DFT results

According to PBEsol, tetragonal ordered Sn$_{0.5}$Ge$_{0.25}$Si$_{0.25}$ (space group P$\bar{4}$m2) has a formation energy of 0.09 eV per atom.

At the rVV10 level, orthorhombic ordered Ta$_{1.5}$Nb$_{1.5}$S$_2$ (space group Amm2) shows a formation energy of -0.72 eV per atom.

At the PET-OMAD-S (machine-learned potential) level, tetragonal LaAg$_2$ (space group I4/mmm) shows a formation energy of -0.27 eV per atom.

At the PET-MAD-S 1.6 (machine-learned potential) level, InAl2AsBi2 (space group P3m1) shows a formation energy of -0.11 eV per atom.

According to MS1, AsBr6Li2Na (space group #148) has a formation energy of -1.21 eV per atom.

According to r²SCAN+D3(BJ), monoclinic Ta$_5$Pt (space group C2/m) has a formation energy of -0.29 eV per atom.

According to LDA, CsKBe2Br6 (space group Cm) (remark: doubtful: it relaxed to a cell whose proportions differ from the given one's by over 8%) has a formation energy of -1.63 eV per atom.

According to LDA, orthorhombic Sc$_3$Ir$_3$Co$_3$Al$_2$In (space group Imm2) has a formation energy of -0.71 eV per atom.

According to r2SCAN, orthorhombic BeZnS$_2$ (space group Pmn2$_1$) has a formation energy of -1.08 eV per atom.

According to r2SCAN, tetragonal Pt$_3$RhCu$_2$Al$_6$ (space group I4mm) has a formation energy of -0.77 eV per atom.

According to PBEsol, ZrTa2C (space group P63/mmc) has a formation energy of -0.36 eV per atom.

According to TM, trigonal ordered CdS$_{0.8}$Te$_{0.2}$ (space group P3m1) (remark: doubtful: it includes the strain energy of another functional's geometry) has a formation energy of -0.52 eV per atom.

According to r2SCAN, trigonal Hg$_2$Zn$_6$S$_5$Se$_3$ (space group P3m1) has a formation energy of -0.74 eV per atom.

At the r2SCAN level, tetragonal KGaTe$_2$ (space group I4/mcm) shows a formation energy of -0.85 eV per atom.

According to PBEsol, Li5BiF8 (space group C2/m) (remark: doubtful: it relaxed to a cell whose proportions differ from the given one's by over 8%) has a formation energy of -2.71 eV per atom.

At the r2SCAN level, Ti2CoP (space group Amm2) shows a formation energy of -0.84 eV per atom.

At the PBEsol level, tetragonal AsVO$_4$ (space group I4$_1$/amd) shows a formation energy of -1.73 eV per atom.

According to r²SCAN+D3(BJ), monoclinic InGaTe$_3$ (space group P2$_1$/m) has a formation energy of -0.31 eV per atom.

At the PET-MAD-S 1.6 (machine-learned potential) level, monoclinic SrGe$_2$BrCl$_5$ (space group Cm) (remark: doubtful: it includes the strain energy of another functional's geometry) shows a formation energy of -1.46 eV per atom.

According to HSE06, rhombohedral In$_2$Ga$_2$AlAs$_5$ (space group R3m) (remark: doubtful: it includes the strain energy of another functional's geometry) has a formation energy of -0.44 eV per atom.

According to r2SCAN, tetragonal Ag$_3$Al (space group I4/mmm) has a formation energy of -0.03 eV per atom.

At the r²SCAN+rVV10 level, monoclinic La$_4$In$_4$SeS (space group C2/m) shows a formation energy of -1.32 eV per atom.

According to PET-OMat-S (machine-learned potential), tetragonal HfIr$_2$In (space group P4/mmm) has a formation energy of -0.61 eV per atom.

At the r²SCAN+D3(BJ) level, monoclinic Ta$_2$CdCl$_6$ (space group C2/m) shows a formation energy of -1.23 eV per atom.

At the r²SCAN+rVV10 level, orthorhombic HfSnGe$_2$O$_8$ (space group Cmm2) (remark: doubtful: it includes the strain energy of another functional's geometry) shows a formation energy of -2.33 eV per atom.

According to PET-MAD-S 1.6 (machine-learned potential), tetragonal SiS2 (space group I-42d) has a formation energy of -0.77 eV per atom. Experimentally, SiS2 (Ibam) has a formation enthalpy of -250 kJ/mol (298 K, thermochemical tables).

According to r2SCAN, Ga2CS (space group P-4m2) has a formation energy of -0.25 eV per atom.

At the PBEsol level, monoclinic SrCa$_2$Ga$_2$As$_4$ (space group C2/m) shows a formation energy of -0.81 eV per atom.

According to rev-vdW-DF2, monoclinic BaAu$_2$SiSe$_2$Te$_2$ (space group C2) (remark: doubtful: it includes the strain energy of another functional's geometry) has a formation energy of -0.56 eV per atom.

At the MACE-MPA-0 (machine-learned potential) level, monoclinic K$_3$AlGa$_2$O$_6$ (space group C2/m) shows a formation energy of -2.03 eV per atom.

At the r2SCAN level, AgSbSn (space group I4mm) shows a formation energy of 0.22 eV per atom.

According to HSE06, trigonal HfTi$_3$Si$_2$C$_6$ (space group P3m1) has a formation energy of -0.19 eV per atom.